1. Ni3Sn-type AlLa3 [P63/mmc], (0001) face, film thickness 8.1 Å: r2SCAN+SOC theoretical E_g 0.0 eV [experiment: bulk AlLa3 (P63/mmc): band gap = 0 eV (a metal, no gap)]
2. PbMgAsO4Cl [C2/c]: DFT (r2SCAN) heat of formation -1.7 eV/atom